Computed values

GGA-PBE gives WTa3N2 (space group Imm2) a calculated electronic band gap of 0.00 eV. GGA-PBE predicts that ScAlO3 (space group R32) (uniaxial strain ε = +1.2% along [0001]) has an effective mass of electrons of 1.81 m₀. PET-OMAD-S (machine-learned potential) gives GaAl2As3 (space group Cc) a wavenumber of the lowest-lying optical phonon at the Brillouin zone centre (negative if imaginary) of 59.89 cm-1. GGA-PBE predicts that InAl2P3 (space group R3) has a density of 3.213 g cm⁻³, a mean nearest-neighbour distance of 2.409 Å, a length of lattice vector a of 6.903 Å, a lattice parameter c of 19.66 Å and a mean Al-site bond distance (CN = 4) of 2.403 Å. HSE06@PBE predicts that Pb2HfZrO6 (space group P4mm) (+1.6% biaxial strain in the (110) plane, other dimensions held) has a calculated electronic band gap of 3.23 eV. GGA-PBE gives NiAs-type MoN (space group P63/mmc) (uniaxial strain ε = +0.75% along [0001]) a density of states N(E) averaged over approximately E_F ± 0.2 eV of 0.496 states/eV per atom, a ⟨v_F⟩ of 6.789 10⁵ m/s and a stress along the uniaxial loading direction (positive for tension) of 4.823 GPa. r2SCAN meta-GGA predicts that Ni3TeO6 (space group R3) (-2% biaxial strain parallel to (0001)) has an orientationally averaged effective hole mass (harmonic average) of 3.653 m₀, a maximum spin magnetic moment on a single atom of 1.657 μB, an E_strained − E_unstrained of 9.260 meV atom⁻¹ and an average in-plane stress (σ_xx + σ_yy)/2 (tensile > 0) of -7.084 GPa. When unstrained Ni3TeO6 (R3) is measured, the ordered moment is 1.93 μB (for Ni, 1.5 K, neutron powder diffraction). DFT-LDA gives BaSbPO2 (space group P4/mmm) a density of states N(E) averaged over approximately E_F ± 0.2 eV of 0.480 states/eV per atom. revTPSS predicts that Sn5Ge4Si (space group Cm) (uniaxial strain ε = +1% along [010]) has a density of states N(E) averaged over approximately E_F ± 0.2 eV of 0.068 states/eV per atom, an E_strained − E_unstrained of 0.616 meV atom⁻¹ and a stress along the uniaxial loading direction (positive for tension) of 0.728 GPa. GFN1-xTB (tight binding) predicts that WMo3Se8 (space group Pmm2) (uniaxial strain ε = +1.5% along [100]) (remark: doubtful: it relaxed to a cell whose proportions differ from the given one's by over 8%) has a cell volume per atom of 20.0 Å³/atom. rev-vdW-DF2 gives Sn2Si4C5Ge (space group P3m1) (-3% biaxial strain parallel to (0001)) a density of states N(E) averaged over approximately E_F ± 0.4 eV of 0.137 states/eV per atom, an E_strained − E_unstrained of 32.67 meV atom⁻¹ and an average in-plane stress (σ_xx + σ_yy)/2 (tensile > 0) of -13.09 GPa. PET-OMat-S (machine-learned potential) predicts that ZnCr2O4 (space group I41/amd) (remark: doubtful) has a cell volume per atom of 10.9 Å³/atom. Experimentally, ZnCr2O4 (Fd-3m) has a volume of 10.32 Å³/atom (298 K, diffraction). GGA-PBEsol predicts that tetragonal Mo2N (+2.4% biaxial strain parallel to (001)) has a length of lattice vector a of 4.317 Å, a lattice parameter c of 7.762 Å, a density of 9.454 g cm⁻³, a mean nearest-neighbour distance of 2.053 Å, a shortest Mo–neighbor distance in the first coordination shell of 2.053 Å and a longest Mo–X distance (X = first-shell neighbor) of 2.161 Å. Experiment gives unstrained Mo2N (β, tetragonal, I41/amd) a = 4.204 Å and a density of 9.3 g/cm³. r2SCAN meta-GGA predicts that Sr2ZrSnO6 (space group I4/m) has a cell volume per atom of 13.6 Å³/atom. SevenNet-0 (machine-learned potential) gives MgMn3Se4 (space group P-4m2) a polycrystalline shear modulus in the Voigt-Reuss-Hill approximation of 12.14 GPa, a VRH Young's modulus of 33.74 GPa, a maximum zone-centre phonon frequency ω_max of the modelled cell of 244.4 cm-1, a Hill-averaged Poisson ratio of 0.390, a v_L (polycrystal) of 4.119 km/s and a transverse acoustic velocity v_T in polycrystalline form of 1.752 km/s. GGA-PBE predicts that ZnAl2O4 spinel (space group Fd-3m) (-2.4% biaxial strain parallel to (001), zero out-of-plane strain) (remark: doubtful) has an E_strained − E_unstrained of 16.25 meV atom⁻¹. GGA-PBE predicts that NbAlN2 (space group P3m1) has an ab-plane ρ × λ of 16.91 10⁻¹⁶ Ω m² and a c-axis resistivity–mean free path product of 16.62 10⁻¹⁶ Ω m². r2SCAN meta-GGA gives WMoO6 (space group P21) an enthalpy of formation of -2.21 eV per atom. MACE-MPA-0 (machine-learned potential) gives Ga2TaNbO8 (space group I-4m2) a wavenumber of the lowest-lying optical phonon at the Brillouin zone centre (negative if imaginary) of 128.0 cm-1. PBE+U gives V2Fe2Al2O9 (space group P2) a length of lattice vector a of 7.907 Å, a unit cell dimension b of 6.106 Å, a lattice parameter c of 7.999 Å and an angle β between the conventional lattice vectors a and c of 90.00 degrees. r2SCAN meta-GGA gives TiSe2 (space group P42/nmc) a density of 5.317 g cm⁻³, a mean nearest-neighbour distance of 2.550 Å, a length of lattice vector a of 4.452 Å, a lattice parameter c of 6.485 Å and a mean Se-site bond distance (CN = 2) of 2.550 Å. Measurements on TiSe2 (hexagonal, P-3m1) find a density of 5.26 g/cm³. r2SCAN meta-GGA gives RuNiGe2 (space group Pmc21) a length of lattice vector a of 3.161 Å, a unit cell dimension b of 6.194 Å, a lattice parameter c of 5.723 Å, a density of 9.041 g cm⁻³, a mean nearest-neighbour distance of 2.389 Å and a shortest Ni–neighbor distance in the first coordination shell of 2.363 Å. PBE+D3 predicts that LiGaO2 (space group P4/mmm) (remark: doubtful) has a cell volume per atom of 8.5 Å³/atom. In experiments on LiGaO2 (Pna21), the volume is 10.75 Å³/atom (diffraction). GGA-PBEsol predicts that Pt3Fe3Co2 (space group P-4m2) has a calculated electronic band gap of 0.00 eV.